Within HISS+SOC, BaMgAu2Al2 (space group P-3m1) is found to have a N(E) within ~0.2 eV of E_F of 0.324 states/eV per atom.
cubic calcium metasilicate perovskite (space group Pm-3m, no. 221) (ε_biax = +3% in the (110) plane) was studied in DFT-HSE06, where its computed minimum direct band gap equals 5.948 eV, its E(ε) − E(0) equals 27.02 meV/atom and its average of the two in-plane principal stresses (tension taken as positive) equals 15.07 GPa.
CeCuGe (space group P63/mmc, no. 194) (ε_biax = +0.8% in the (0001) plane) was studied in DFT-HSE06, where its cell volume per atom equals 21.7 A^3/atom. In the lab, unstrained CeCuGe (P63/mmc) shows a volume of 21.15 Å³/atom (diffraction).
Within DFT-r2SCAN, Mg2Cd2Zn2Se5S (space group C2, no. 5) is found to have a volumetric mass density of 4.556 g cm⁻³, a mean distance to the closest neighbouring atom of 2.492 Å, a lattice parameter along the a axis of 5.852 Å, a unit-cell parameter b of 17.70 Å, a c-axis length of 5.851 Å and an interaxial angle β in the conventional cell of 90.10 degrees.
Within DFT-HSE06, Hf2NbSn (space group P4/mmm) is found to have a cell volume per atom of 20.8 A^3/atom.
LiZnAsO4 (space group I-4, no. 82) was studied in WC (remark: doubtful: it includes the strain energy of another functional's geometry), where its ΔE_f equals -1.54 eV per atom.
RbKNaSb (space group P63mc, no. 186) was studied in DFT-PBEsol, where its bulk modulus B_0 equals 15 GPa.
Within SOGGA, Li2TlGaS4 (space group I-4) (remark: doubtful: it includes the strain energy of another functional's geometry) is found to have a ΔE_f of -0.80 eV per atom.
Within OFR2, BaMg2S3 (space group P-3m1, no. 164) is found to have a hole effective mass (harmonic mean over directions) of 0.492 m_0.
Sr6Cu2AuBi3 (space group Immm) was studied in DFT-r2SCAN, where its ΔE_f equals -0.69 eV per atom.
chalcopyrite ZnGeSb2 (ε_biax = -1.5% in the (001) plane) was studied in DFT-PBEsol, where its wavenumber of the lowest-lying optical phonon at the Brillouin zone centre (negative if imaginary) equals 46.38 cm⁻¹.
Zn2CdAl2 (space group I4/mmm, no. 139) (keeping the Zn2InAl2 lattice) was studied in DFT (LDA), where its computed electronic band gap equals 0.00 eV.